Calculated properties

[DFT-PBEsol] ReNiSn [P4̄3m, No. 215]: electronic density of states near the Fermi level (within about 0.4 eV) = 1.021 states/eV per atom, spin polarization near the Fermi level = 0.74 %, largest local magnetic moment (spin contribution) = 0.191 μ_B
[SevenNet-0 (machine-learned potential)] HfZr2PtAu2Al3 [Amm2], -1.5% biaxial strain in the (001) plane: average volume per atom = 18.5 Å³ per atom
[DFT-PBEsol] Hf₄Co₂Cu [R3̄m, No. 166], uniaxially strained by +2.4% along [0001]: average volume per atom = 17.2 Å³ per atom
[rSCAN] Ba₂BiSb₃S₈ [Cm, No. 8] (remark: doubtful: it includes the strain energy of another functional's geometry): ΔEf = -0.93 eV per atom
[PET-OMat-S (machine-learned potential)] Cd2Cu5S7 [R3m]: average volume per atom = 19.8 Å³ per atom
[DFT-r2SCAN] In₃Ag₂Co₂Sb₃ [P3m1, No. 156], 4 GPa: ΔV/V0 = -4.590 %
[SevenNet-l3i5 (machine-learned potential)] BaRhIrSn2 [P4/nmm]: average volume per atom = 23.9 Å³ per atom
[HSEsol] ordered Hf₀.₅Zr₁.₅PbAs [P3m1, No. 156]: average volume per atom = 21.9 Å³ per atom
[MS0] LaCuSb₂O₇Cl [P4/mmm, No. 123], 12 GPa (remark: doubtful: the run may have ended in a false, metastable or unconverged electronic or spin state): electronic density of states near the Fermi level (within about 0.4 eV) = 0.197 states/eV per atom, largest local magnetic moment (spin contribution) = 0.000 μ_B
[r2SCAN+rVV10] MnN₂O₂ [P3̄m1, No. 164] (remark: doubtful): conduction-band effective mass = 1.58 m₀
[DFT-PBEsol] Lu₂Fe₂O₃Se₂ [I4/mmm, No. 139], lattice fixed to that of Pr₂Fe₂O₃Se₂ (remark: doubtful): electronic density of states near the Fermi level (within about 0.2 eV) = 0.526 states/eV per atom
[r2SCAN+rVV10] NbTe₂ [P6₃/mmc, No. 194]: calculated Eg = 0.00 eV [measured: NbTe2 (C2/m): band gap 0 eV (a metal, no gap)]
[PBEsol+D3(BJ)] C4H9N7 [P21/m] (remark: doubtful: it includes the strain energy of another functional's geometry): ΔEf = -0.10 eV per atom
[EAM (force field)] TiMo₁₅ [Pm3̄m, No. 221]: Voigt–Reuss–Hill shear modulus = 118.2 GPa, E_Hill = 306.1 GPa, elastic stiffness coefficient c11 = 421.7 GPa, elastic stiffness coefficient c12 = 162.8 GPa, elastic stiffness coefficient c44 = 111.2 GPa, Poisson's ratio (Voigt–Reuss–Hill average) = 0.295
[DFT-HSE06] Ta₄MoSi₃C₈ [P3m1, No. 156] (remark: doubtful: it includes the strain energy of another functional's geometry): ΔEf = 0.12 eV per atom
[PET-OMat-S (machine-learned potential)] SrNiRuSn₂ [P4/nmm, No. 129]: average volume per atom = 22.2 Å³ per atom
[PET-OMat-S (machine-learned potential)] ordered PbS₀.₂₅Se₀.₂₅Te₀.₅ [P2/m, No. 10]: average volume per atom = 31.9 Å³ per atom
[DFT-r2SCAN] Mo₄Cr₃WMn₄In₄ [P4̄3m, No. 215] (remark: doubtful): ΔEf = 0.19 eV per atom
[HSE06+D3] C₁₄H₈Se₂ [Pbca, No. 61], 1 GPa: lattice parameter a = 6.399 angstrom, length of lattice vector b = 8.831 angstrom, cell parameter along the c axis = 18.46 angstrom, calculated density = 2.128 g/cm^3, mean nearest-neighbour (NN) spacing = 1.226 angstrom, shortest bond length from Se to its first coordination sphere = 1.867 angstrom [measured: C14H8Se2 (Pbca): a = 6.542, b = 9.1, c = 19.268 Å (293 K, diffraction, on the paper's own axes)]
[EAM (force field)] ZrTi₂W [P4/mmm, No. 123]: average volume per atom = 17.9 Å³ per atom
[BEEF-vdW] ordered Ge₀.₅Si₀.₅O₂ [I4₁md, No. 109], +3% equibiaxial strain in (001), other strain components zero: strain energy per atom = 18.33 meV atom⁻¹, average of the two in-plane principal stresses (tension taken as positive) = 10.43 GPa
[rSCAN] PtTa₂O₆ [P4₂/mnm, No. 136] (remark: doubtful: a missing or small moment may come from starting with too little spin, or none): electronic density of states near the Fermi level (within about 0.4 eV) = 0.434 states/eV per atom
[PBE0] ordered Al₀.₂₅Ga₀.₇₅Te₀.₇₅Se₀.₂₅ [Cm, No. 8], +0.5% isotropic strain within the (001) plane: calculated Eg = 2.01 eV
[DFT-HSE06] TiW₂NiSi₄ [Pm, No. 6], +2.4% strain along the [010] axis, no transverse cell relaxation: electronic density of states near the Fermi level (within about 0.2 eV) = 0.507 states/eV per atom